Q: What does GFN1-xTB (tight binding) give for ordered Sn$_{0.375}$Ge$_{0.375}$Si$_{0.25}$ in P3m1, no. 156?
A: The average volume per atom is 26.9 Å³/atom.

Measurements on unstrained FeS2 (Pnnm) find a highest zone-centre phonon of 455 cm⁻¹ (Raman scattering).
Task: estimate the LDA result for marcasite iron disulphide in Pnnm, no. 58 (-0.8% uniaxial strain along [001]) (remark: without LO-TO splitting).
Answer: highest Γ-point phonon frequency 495 cm^-1

Task: estimate the PBE result for a freestanding sheet of NbWTiS$_{6}$.
Answer: average nearest-neighbor distance 2.439 Å, distance between the outermost atomic planes 3.164 Å, a 3.277 Å, unit cell dimension b 17.20 Å and average nearest-neighbor distance at the 6-coordinate Ti site 2.449 Å

In experiments on unstrained K2GeAs2 (Ibam), the volume is 30.58 Å³/atom (diffraction).
Q: What does PBEsol give for K$_{2}$GeAs$_{2}$ in Ibam, no. 72 (+1% biaxial strain in the (001) plane)?
A: The average volume per atom is 30.7 Å³/atom.

Task: estimate the r²SCAN result for LaIrGe in I41md (+1.6% uniaxial strain along [001], other dimensions held).
Answer: average nearest-neighbor distance 2.692 Å, shortest Ir–neighbor distance in the first coordination shell 2.464 Å and maximum first-shell bond length around iridium 2.480 Å

Q: What does HSE06 give for ordered In$_{0.5}$Al$_{0.5}$P$_{0.5}$As$_{0.5}$ in Pmm2, no. 25?
A: The calculated energy gap is 1.76 eV.

Task: estimate the PBEsol result for KTi₂CP in P4mm, No. 99.
Answer: second-order elastic constant C$_{44}$ 1.36 GPa

Q: What does PBE give for ordered BaZr$_{0.5}$Ti$_{0.5}$O$_{3}$ in Fm$\bar{3}$m, no. 225 (-0.8% biaxial strain in the (110) plane)?
A: The average volume per atom is 14.0 Å³/atom.